Formula  Space group  Case  Method  Remark  Result  expt.
Ba2Zn2SiIn  P-6m2  -  MACE-MPA-0 (machine-learned potential)  -  elastic stiffness constant C44 17.58 GPa; ν_H 0.287; polycrystalline longitudinal sound velocity 3.339 km/s; polycrystalline shear wave velocity 1.825 km/s; Debye temperature Θ_D from the average sound velocity 193.5 K  -
VPd2Ag  P4/mmm  -  r2SCAN  -  formation energy -0.17 eV per atom  -
Ba2CuAgO8  P1  -  PBEsol  doubtful: it relaxed to a cell whose proportions differ from the given one's by over 8%  average electron effective mass 1.97 m0  -
MgRh5  R32  -  PBEsol  without LO-TO splitting  maximum zone-center phonon frequency (no LO-TO splitting) 335 cm-1  -
Hf2NbN2  R3m  -  PBEsol  -  ρ_ab (phonon-limited, 300 K) 70.05 uOhm cm; phonon contribution to the c-axis resistivity at 300 K 77.03 uOhm cm; EPC constant λ 0.506; electron mean free path λ (300 K) 3.732 nm  -
wurtzite silicon carbide  -  shear strain of +1.2% between the [11-20] and [1-100] directions  Tersoff (force field)  -  wavenumber of the lowest-lying optical phonon at the Brillouin zone centre (negative if imaginary) 343.0 cm-1  -
Sn2Pb2S2TeSe  Pm  +2.4% uniaxial strain along [100], other dimensions held  evGW0@r2SCAN  -  computed direct band gap 1.489 eV  -
SrCaMn4Ge4  Cmmm  -  PET-OMat-S (machine-learned potential)  -  formation energy -0.32 eV per atom  -
CaLa2Te3  P-3m1  shear strain of +1.8% between the [0001] and [1-100] directions  HSE03  -  average DOS within approximately ±0.2 eV of the Fermi level 0.356 states/eV per atom; ΔE vs. the undeformed cell 1.393 meV per atom; τ_shear 0.746 GPa  -
HfSi2GeO8  Cmm2  -  r2SCAN  -  static k value 26.1  -
Li2Mg2SbBi  P4mm  -  HSE06  -  computed direct band gap 1.132 eV  -
KNaTeBr6  P312  -  PBEsol  without LO-TO splitting  maximum zone-center phonon frequency (no LO-TO splitting) 198 cm-1  -
Ga3Al3P2Sb4  P3m1  -  PBEsol  -  wavenumber of the lowest-lying optical phonon at the Brillouin zone centre (negative if imaginary) 31.58 cm-1  -
RbLi2Bi  R3m  -  LDA  -  average DOS within approximately ±0.2 eV of the Fermi level 0.058 states/eV per atom  -
Rh2O3(II)-type aluminum oxide  -  -  r2SCAN+D4  -  mean high-frequency relative permittivity 3.177; mean long-wavelength refractive index 1.782  Al2O3 (corundum, R-3c): refractive index 1.767 (ceramic, at 532 nm, prism coupling); Al2O3 (phase not stated): electronic permittivity 3.1 (from n squared)
Zr3S4Se2  C2/m  -  r2SCAN+D3(BJ)  -  computed energy gap 0.81 eV  -
In2GeBi2  C2/m  -  HSE06  -  computed energy gap 0.00 eV  -
MoCu2  I4/mmm  -  vdW-DF-C09  -  elastic stiffness constant C13 181.6 GPa; elastic stiffness constant C33 235.4 GPa; elastic stiffness constant C44 132.1 GPa; ν_H 0.340; polycrystalline longitudinal sound velocity 5.620 km/s; polycrystalline shear wave velocity 2.769 km/s  -
strontium peroxide  Cmcm  ε_[001] = +2.25%, uniaxial  r2SCAN  -  volume per atom 17.6 Å³/atom  unstrained SrO2 (I4/mmm): volume 13.76 Å³/atom (diffraction)
Pt5Pb3  Cmmm  -  HSE06  without LO-TO splitting  maximum zone-center phonon frequency (no LO-TO splitting) 149 cm-1  -
LaPtAsO6  P312  fixed LaPtSbO6 cell  r2SCAN  -  wavenumber of the lowest-lying optical phonon at the Brillouin zone centre (negative if imaginary) 99.12 cm-1; mean high-frequency relative permittivity 4.828; mean long-wavelength refractive index 2.197; n_e − n_o -0.309  -
CoNi3Pt2  P3m1  -  PBEsol  -  polycrystalline shear wave velocity 2.653 km/s; Debye temperature Θ_D from the average sound velocity 383.0 K  -
Ta3Fe  P4/mmm  -  PBEsol+DMFT  -  largest persistent d-electron local moment in the paramagnet 0.451 μB; largest instantaneous d-electron local moment 1.815 μB; quasiparticle mass enhancement 1.359  -
GaAlB2AsP3  Pm  -  PBEsol  doubtful  static k value 11.6  -
FeGa2Si  P63/mmc  -1.2% biaxial strain parallel to (0001)  r2SCAN  -  unit cell dimension a 3.926 Å; lattice constant c 7.922 Å; crystal density 7.014 g/cm³; average nearest-neighbor distance 2.428 Å; minimum first-shell coordination distance d_min of Fe 2.267 Å; largest Fe–ligand distance in the first coordination shell 2.641 Å  -
Hf2Sn2O  P-3m1  -  LDA  -  formation energy -1.10 eV per atom  -
Y2NiCuC  P4/mmm  -  r2SCAN  -  unit cell dimension a 4.945 Å; lattice constant c 3.610 Å; crystal density 5.871 g/cm³; average nearest-neighbor distance 2.323 Å  -
Nb4W  I4/m  +1.5% biaxial strain parallel to (001)  HSE12  -  volume per atom 17.4 Å³/atom  -
VRh  Pm-3m  -  MACE-MPA-0 (machine-learned potential)  -  volume per atom 14.1 Å³/atom  VRh (P4/mmm): volume 13.58 Å³/atom (diffraction)
RbAgInF6  C2  -  PBEsol+D3(BJ)  doubtful: it includes the strain energy of another functional's geometry  formation energy -2.06 eV per atom  -
Mg2ZnCdTi2O8  Imm2  -  HSE06  without LO-TO splitting  maximum zone-center phonon frequency (no LO-TO splitting) 742 cm-1  -
WMo5N3  P3m1  -  PBEsol  -  K_0 338 GPa  -